Simulation summary

compound	space group	case	experiment	theory	result
Y2Cu4AgGa3	P-4m2	-	-	DFT (r2SCAN)	reflectance at a wavelength of 450 nm 36 %; reflectance at a wavelength of 550 nm 65 %; reflectance at a wavelength of 633 nm 77 %; reflectance at a wavelength of 650 nm 78 %
Sc12Mg3Hf	P4/mmm	-	-	DFT (r2SCAN)	first-neighbor distance r(Sc–Hf) 3.20 Å; shortest Sc–Sc bond length 3.20 Å; first-neighbor distance r(Sc–Mg) 3.25 Å
BaAu<sub>11</sub>Ga intermetallic	C2/m	-	-	DFT (r2SCAN)	5p orbital population per Ba atom (occupied states) 6.0; occupied Ba 5p band center relative to the Fermi level -13.53 eV; 5d orbital population per Au atom (occupied states) 9.8; occupied Au 5d band center relative to the Fermi level -4.39 eV; 4s orbital population per Ga atom (occupied states) 1.4; occupied Ga 4s band center relative to the Fermi level -7.10 eV
lanthanum palladium gold silicide (La<sub>2</sub>Pd<sub>3</sub>AuSi<sub>4</sub>)	P-4m2	-	-	DFT (r2SCAN)	5d orbital population per Au atom (occupied states) 9.5; occupied Au 5d band center relative to the Fermi level -5.43 eV; 3p orbital population per Si atom (occupied states) 2.9; occupied Si 3p band center relative to the Fermi level -3.31 eV
TiMo	Cmmm	-	-	DFT (r2SCAN)	real part of the dielectric function at 633 nm -6.5; imaginary part of the relative permittivity at 633 nm 27
TmRh3B2	P6/mmm, No. 191	-	-	DFT (r2SCAN)	first-neighbor distance r(Rh–B) 2.19 Å; first-neighbor distance r(Tm–B) 3.10 Å
C<sub>13</sub>H<sub>18</sub>N<sub>2</sub>O	P2<sub>1</sub>	-	-	r²SCAN+rVV10	2p orbital population per C atom (occupied states) 2.9; mean energy of the filled carbon 2p states measured from the valence band edge -4.89 eV; 1s orbital population per H atom (occupied states) 0.7; mean energy of the filled hydrogen 1s states measured from the valence band edge -5.46 eV; 2p orbital population per O atom (occupied states) 4.7; mean energy of the filled oxygen 2p states measured from the valence band edge -3.07 eV
Cs2PdCl2F2	Cmmm	-	-	r²SCAN+rVV10	mean atoms-in-molecules (AIM) charge on Cs 0.89 e; mean atoms-in-molecules (AIM) charge on Pd 0.83 e; mean atoms-in-molecules (AIM) charge on Cl -0.59 e; mean atoms-in-molecules (AIM) charge on F -0.72 e
Sc7Sb2Te2	Imm2	-	-	DFT (r2SCAN)	C<sub>11</sub> 115 GPa; C<sub>12</sub> 59.7 GPa; C<sub>13</sub> 46.0 GPa; C<sub>22</sub> 99.3 GPa; C<sub>23</sub> 54.8 GPa; C<sub>33</sub> 117 GPa
barium monofluorophosphate (BaPO<sub>3</sub>F)	P2<sub>1</sub>/c	-	-	DFT (r2SCAN)	5p orbital population per Ba atom (occupied states) 6.0; mean energy of the filled barium 5p states measured from the valence band edge -10.02 eV; 3p orbital population per P atom (occupied states) 1.1; mean energy of the filled phosphorus 3p states measured from the valence band edge -4.54 eV; 2p orbital population per O atom (occupied states) 5.1; mean energy of the filled oxygen 2p states measured from the valence band edge -2.13 eV
Y3Pt8Cu	R3m	-	-	DFT (r2SCAN)	mean atoms-in-molecules (AIM) charge on Y 1.83 e; mean atoms-in-molecules (AIM) charge on Pt -0.70 e; mean atoms-in-molecules (AIM) charge on Cu 0.12 e
barium tin sulfide (Ba<sub>6</sub>Sn<sub>7</sub>S<sub>20</sub>)	C2/c	tin-119 Mössbauer spectra	-	r²SCAN+rVV10	average isomer shift relative to CaSnO<sub>3</sub> or SnO<sub>2</sub> 1.30 mm/s
potassium strontium lead fluoride (K<sub>2</sub>SrPbF<sub>8</sub>)	P2/m	-	-	DFT (r2SCAN)	calculated minimum direct energy gap 2.45 eV; calculated SOC-corrected band gap 2.48 eV
Y<sub>3</sub>IrPd<sub>2</sub>In<sub>3</sub> intermetallic	P-62m	-	-	DFT (r2SCAN)	electric field gradient (EFG) V<sub>zz</sub> at yttrium nuclei -1.27 ×10²¹ V/m²; asymmetry parameter of the electric field gradient at Y 0.33; electric field gradient (EFG) V<sub>zz</sub> at palladium nuclei 11.9 ×10²¹ V/m²; asymmetry parameter of the electric field gradient at Pd 0.00; Pd quadrupolar coupling magnitude 189 MHz; position of the highest-frequency peak in the palladium NQR spectrum 56.8 MHz
lanthanum copper manganese oxide (La<sub>2</sub>CuMnO<sub>6</sub>)	C2/m	-	-	r²SCAN+U	convex hull distance ΔE<sub>hull</sub> 0.0 meV per atom; mass density 6.93 g/cc
G-phase Sc<sub>6</sub>Ni<sub>16</sub>Si<sub>7</sub>	-	-	-	DFT (r2SCAN)	Sc-3d N(E<sub>F</sub>) per eV per Sc atom 0.72; Ni-3d N(E<sub>F</sub>) per eV per Ni atom 0.60; Si-3p N(E<sub>F</sub>) per eV per Si atom 0.34
NiIn<sub>2</sub>GeO<sub>6</sub>	R3	-	-	r²SCAN+U	bulk/shear modulus ratio 2.17; longitudinal speed of sound 6.46 km s⁻¹; transverse speed of sound 3.45 km s⁻¹; average elastic wave velocity v<sub>m</sub> 3.85 km s⁻¹; T<sub>D</sub> 516 K; minimum phonon thermal conductivity 1.5 W/m·K
kukharenkoite Ba<sub>2</sub>Ce(CO<sub>3</sub>)<sub>3</sub>F	-	-	-	r²SCAN+U	5p orbital population per Ba atom (occupied states) 6.0; mean energy of the filled barium 5p states measured from the valence band edge -12.40 eV; 5d orbital population per Ce atom (occupied states) 1.1; mean energy of the filled cerium 5d states measured from the valence band edge -5.57 eV; 4f orbital population per Ce atom (occupied states) 1.2; mean energy of the filled cerium 4f states measured from the valence band edge -0.17 eV
cobalt gold selenide (Co<sub>2</sub>AuSe<sub>4</sub>)	Fd-3m	-	-	DFT (r2SCAN)	E<sub>f</sub> -0.27 eV atom⁻¹
Tl3SmSc2Te6	C2/m, No. 12	-	-	r²SCAN+rVV10	electron effective mass along the a axis 0.55 m0; m<sub>e</sub>* along b 0.68 m0; out-of-plane (⊥ ab) electron effective mass m* 18 m0
actinium manganese oxide (AcMnO<sub>4</sub>)	I4<sub>1</sub>/amd	-	-	r²SCAN+U shifted to the HSE06 gap	refractive index extrapolated to infinite wavelength 2.02; optical permittivity ε<sub>opt</sub> 4.09; index of refraction n for 589 nm light 2.10; double refraction at long wavelengths 0.166; Δn at 589 nm 0.210; Abbe coefficient 15
cadmium arsenate (Cd<sub>3</sub>(AsO<sub>4</sub>)<sub>2</sub>)	P2<sub>1</sub>/c	-	-	r²SCAN shifted to the HSE06 gap	direct absorption edge (α = 1 μm⁻¹) 4.10 eV; calculated absorption onset relative to the band gap 0.59 eV; direct absorption edge (α = 10 μm⁻¹) 4.99 eV; α at 589 nm (direct transitions only) 0.00 per μm; photovoltaic efficiency limit of a 0.5 μm film from direct optical transitions 0.1 %
BaZnBi<sub>3</sub> intermetallic	Pmn2<sub>1</sub>	-	-	r²SCAN+rVV10	mean atoms-in-molecules (AIM) charge on Ba 1.26 e; mean atoms-in-molecules (AIM) charge on Zn 0.06 e; mean atoms-in-molecules (AIM) charge on Bi -0.44 e
Sc2GaGe2	Immm	-	-	DFT (r2SCAN)	mean atoms-in-molecules (AIM) charge on Sc 1.50 e; mean atoms-in-molecules (AIM) charge on Ga -0.40 e; mean atoms-in-molecules (AIM) charge on Ge -1.30 e
V6MnRh	Amm2	-	-	DFT (r2SCAN)	magnetic moment per atom 0.03 Bohr magnetons per atom
TlNpSn2I8	P2/m	-	-	r²SCAN+U	6s orbital population per Tl atom (occupied states) 2.0; mean energy of the filled thallium 6s states measured from the valence band edge -4.24 eV; 6p orbital population per Tl atom (occupied states) 1.0; 6d orbital population per Np atom (occupied states) 1.8; 5f orbital population per Np atom (occupied states) 4.2; mean energy of the filled neptunium 5f states measured from the valence band edge -0.94 eV
yttrium indium nitride (Y<sub>3</sub>InN<sub>2</sub>)	P6<sub>3</sub>/mmc	-	-	DFT (r2SCAN)	N quadrupolar coupling magnitude 0.155 MHz; position of the highest-frequency peak in the nitrogen NQR spectrum 0.117 MHz
Sc<sub>2</sub>Cu<sub>2</sub>Al intermetallic	P4/mbm	-	-	DFT (r2SCAN)	E<sub>f</sub> -0.38 eV atom⁻¹
Fr<sub>2</sub>NbBr<sub>4</sub>Cl<sub>2</sub>	I4/mmm	-	-	r²SCAN+rVV10	first-neighbor distance r(Nb–Cl) 2.39 Å; first-neighbor distance r(Nb–Br) 2.61 Å; first-neighbor distance r(Fr–Br) 3.76 Å
silver ruthenium bromide (Ag<sub>3</sub>RuBr<sub>8</sub>)	C222	-	-	DFT (r2SCAN)	site-averaged Ru spin moment (incl. induced contributions) 2.26 μB
Sc<sub>4</sub>Pt<sub>2</sub>Ag<sub>3</sub> intermetallic	P-3m1	-	-	DFT (r2SCAN)	real part of the dielectric function at 633 nm -8.5; imaginary part of the relative permittivity at 633 nm 12
indium niobate (InNbO<sub>4</sub>)	C2/m	-	InNbO4 (P2/c): bulk modulus 179 GPa (powder, synchrotron X-ray diffraction under pressure)	DFT (r2SCAN)	bulk modulus K 165 GPa